Computed values

When ZnO (space group P42/mnm) (-1.5% uniaxial strain along [100]) is calculated with MS2, the calculated smallest direct gap is 0.736 eV. When unstrained ZnO (P63mc) is measured, the band gap is 3.37 eV (powder, 10 K, photoluminescence).
When ordered In0.25Ga0.75Se0.5S0.5 (space group No. 156) is calculated with MACE-MPA-0+D3(BJ) (machine-learned potential), the bulk modulus is 36 GPa.
We ran DFT-PBE on Fe2Co2PtNi3 (space group Pmm2) (-0.8% uniaxial strain along [100]) and found that its lattice constant a is 3.601 Å, its lattice constant b is 3.644 Å, its lattice constant c is 7.201 Å, its density is 10.56 g/cm³, its mean distance to the nearest neighbour is 2.509 Å and its shortest distance from Pt to its first shell of neighbours is 2.561 Å.
When ordered Ba0.5Sr0.5TiO3 (space group No. 6) is calculated with DFT-PBE, the energy of formation is -3.1 eV/atom.
When Fe2PtNi2 (space group Cm) (+1.5% biaxial strain in the (001) plane) is calculated with MACE-MPA-0 (machine-learned potential), the volume is 13 Å³/atom.
We ran PET-OMat-S (machine-learned potential) on Ni4InBi (space group No. 216) and found that its volume is 15 Å³/atom.
When Cs2LiSbI6 (space group P4/mmm) is calculated with DFT-HSE06, the calculated band gap is 0.0 eV.
We ran SevenNet-0 (machine-learned potential) on Cu2Co3Ni3 (space group No. 99) and found that its energy of formation is 0.1 eV/atom.
We ran r2SCAN+D3(BJ) on fluorite CaF2 and found that its volume is 13 Å³/atom. Experiment gives CaF2 (Fm-3m) a volume of 13.50 Å³/atom (100 K, diffraction).
When Li5TaO5 (space group No. 12) is calculated with PET-MAD-S 1.6 (machine-learned potential), the volume is 10 Å³/atom.
When B2 CoFe (space group Pm-3m) is calculated with PET-OMat-S (machine-learned potential), the energy relative to the CuPt type structure is -116.2 meV/atom.
When Pb2Hf2P3Cl3 (space group No. 187) is calculated with PET-MAD-S 1.6 (machine-learned potential), the energy of formation is -0.7 eV/atom.